Crystal  Symmetry  Case  Theory  Remark  Result  measured
tetragonal LiO2Br  P4_2/ncm, tetragonal  under biaxial strain of -2.4% in the (001) plane  rev-vdW-DF2  -  strain energy per atom 2.653 meV/atom; average in-plane normal stress (+ tensile, − compressive) -1.181 GPa  -
monoclinic Sr2CuAuO4  C2/m, monoclinic  -  MS-PBEl  -  average volume per atom 15.6 Å³/atom  -
rhombohedral CoRhAl6  R3m, rhombohedral  -  PBEsol  -  density ρ 4.560 g/cc; ⟨d_NN⟩ 2.637 angstrom; cell parameter a 2.794 angstrom; unit-cell edge length c 52.30 angstrom; average Rh-site bond length (12 nearest neighbors) 2.671 angstrom  -
trigonal Lu3Cu3SeS5  P31m, trigonal  -  r2SCAN+D4  -  harmonic mean of the directional hole effective masses 0.528 m_e  -
C4Cl6Ge2O4Ru  P21/c  at 1 GPa  r2SCAN+rVV10  -  average volume per atom 19.8 Å³/atom  C4Cl6Ge2O4Ru (P21/c) at ambient pressure: volume = 22.58 Å³/atom (diffraction)
cubic Sr3NiO  Pm-3m, cubic  -  r²SCAN  -  Poisson's ratio (Voigt–Reuss–Hill average) 0.269; aggregate compressional wave velocity V_P 4.242 km/s; transverse sound velocity v_t of the polycrystalline aggregate 2.385 km/s; θ_D^el 267.4 K  -
orthorhombic Ta3CuAu2Zn6  Cmmm, orthorhombic  -  PET-OMat-S (machine-learned potential)  -  G_Hill 45.53 GPa; E_VRH 122.3 GPa; Poisson's ratio (Voigt–Reuss–Hill average) 0.343; aggregate compressional wave velocity V_P 3.938 km/s; transverse sound velocity v_t of the polycrystalline aggregate 1.926 km/s; θ_D^el 257.2 K  -
orthorhombic Mn4Fe2GaGe  Pmmm, orthorhombic  -  PBEsol  -  density ρ 8.472 g/cc; ⟨d_NN⟩ 2.500 angstrom; cell parameter a 3.361 angstrom; unit cell dimension b 3.717 angstrom; unit-cell edge length c 7.435 angstrom; average Ge-site bond length (12 nearest neighbors) 2.542 angstrom  -
trigonal BaScRhO6  P-31c, trigonal  under biaxial strain of -1% in the (0001) plane  r²SCAN  -  cell parameter a 5.290 angstrom; unit-cell edge length c 11.43 angstrom; density ρ 4.569 g/cc; ⟨d_NN⟩ 2.006 angstrom; minimum first-shell coordination distance d_min of Rh 1.900 angstrom; longest Rh bond length in the first coordination shell 1.900 angstrom  -
tetragonal LiAg2NbSe4  P-42m, tetragonal  -  r²SCAN  -  heat of formation -0.73 eV atom⁻¹  -
CaIrO3-type gallium(III) oxide  -  -  r²SCAN  -  heat of formation -1.83 eV atom⁻¹  Ga2O3 (β, monoclinic, C2/m): formation enthalpy = -1089.1 kJ/mol
SiO2  P6322  -1.6% uniaxial strain along [0001]  r²SCAN  -  calculated direct gap E_g,dir 6.178 eV  unstrained SiO2 (P42/mnm): optical gap = 8.75 eV (single crystal, 290 K, optical absorption threshold)
orthorhombic LiAu4  Immm, orthorhombic  -  rVV10  doubtful: it includes the strain energy of another functional's geometry  heat of formation -0.23 eV atom⁻¹  -
orthorhombic Ga2AlB2N5  Imm2, orthorhombic  +3.6% shear, axes [010] and [001]  PBEsol  -  50th-percentile optical transition energy 8.855 eV; strain energy per atom 7.657 meV/atom; shear stress σ_s 7.759 GPa  -
hexagonal FeGa2Al6  P-62m, hexagonal  parallel magnetic moments  r²SCAN  -  magnetic moment 0.07 μB per atom  -
orthorhombic V3Fe4Ga  Pmmm, orthorhombic  -  MACE-MPA-0 (machine-learned potential)  -  G_Hill 77.50 GPa; E_VRH 200.8 GPa; Poisson's ratio (Voigt–Reuss–Hill average) 0.295; aggregate compressional wave velocity V_P 5.853 km/s; transverse sound velocity v_t of the polycrystalline aggregate 3.154 km/s; θ_D^el 459.4 K  -